Task: estimate the r²SCAN result for PaScOs₂ (Fm-3m).
Answer: mean atomic volume 18.7 Å3/atom

Task: estimate the r²SCAN result for LiVO₂ (P-6m2) (spin polarization neglected).
Answer: mean atomic volume 8.2 Å3/atom

Task: estimate the GGA-PBE result for YTa₃Os₂B₄ (Pmmm).
Answer: mean atomic volume 12.9 Å3/atom

Q: What does r²SCAN give for Fe₃Pt (P4/mbm)?
A: The mean atomic volume is 13.1 Å3/atom.
When Fe3Pt (Pm-3m) is measured, the volume is 14.49 Å³/atom (diffraction).